Calculated properties

Sr2ZrSnO6 (P4/mmm) was studied in DFT-PBE, where its V/N equals 14.4 Å³ per atom.
Within DFT-r2SCAN, Mo3Hf3C2N4 (P-3m1) (at 10 GPa) is found to have a lattice parameter a of 3.032 Å, a c-axis lattice parameter of 16.61 Å, a mass density of 11.34 g/cm^3, an average nearest-neighbor distance of 2.217 Å, a minimum first-shell distance around N of 2.203 Å and a longest N–X distance (X = first-shell neighbor) of 2.266 Å.
Within DFT (LDA), ReMoW2Te8 (Pmm2) is found to have a density of states within about 0.4 eV of the Fermi energy of 0.232 states/eV per atom.
SrMg3 (P63/mmc) (+2.25% biaxial strain in the (0001) plane, other dimensions held) was studied in DFT-PBEsol, where its density of states within about 0.2 eV of the Fermi energy equals 0.687 states/eV per atom and its average in-plane stress (σ_xx + σ_yy)/2 (tensile > 0) equals 1.323 GPa.
Within DFT-PBE, Al4C2Si (R3m) (remark: doubtful: it includes the strain energy of another functional's geometry) is found to have an E_form of 0.16 eV atom⁻¹.
TiGe2O6 (C2) was studied in rigid-ion Morse (force field), where its V/N equals 17.6 Å³ per atom.
CdBaOSe (Cmcm) (on the lattice of BaCoOSe) was studied in DFT-PBE, where its average nearest-neighbor distance equals 2.425 Å and its mean bond length between the Cd site and its 2 nearest neighbours equals 2.183 Å.
When ZrO2 (P42/nmc) is measured, the static permittivity is 26 (tetragonal, ceramic, 298 K, at 100 kHz). ZrO2 (P42/nmc) was studied in DFT-PBE, where its ε_s equals 92.2.
As measured, TiBaO3 (Pm-3m) has a volume of 12.86 Å³/atom (diffraction). Within PET-OMat-S (machine-learned potential), cubic TiBaO3 (Pm-3m) is found to have a V/N of 13.1 Å³ per atom.
Sb2InP3 (P-6m2) was studied in DFT-PBE, where its E_form equals 0.21 eV atom⁻¹.
Within PBE+D3(BJ), W4SSe7 (P3m1) (-3% uniaxial strain along [11-20]) (remark: doubtful) is found to have a conduction-band effective mass of 0.47 m_e.
Experimentally, TiO2 (phase not stated) has a formation enthalpy of -939.7 kJ/mol (298.15 K). fluorite TiO2 was studied in DFT-PBEsol (remark: doubtful: it includes the strain energy of another functional's geometry), where its E_form equals -2.89 eV atom⁻¹.
Within PBE0@PBE, SnZr3Ba4O12 (P4/mmm) is found to have a theoretical electronic band gap of 5.21 eV.
A sheet of Bi2S3 was studied in HSE06@PBE, where its electron affinity (EA) equals 5.06 eV.
LuCuNI (P3m1) was studied in DFT-PBEsol (remark: doubtful), where its mean electronic dielectric constant ε_∞ equals 8.732.
Cu3AuO2 (R-3m) was studied in MACE-MPA-0 (machine-learned potential), where its bulk elastic modulus equals 89 GPa.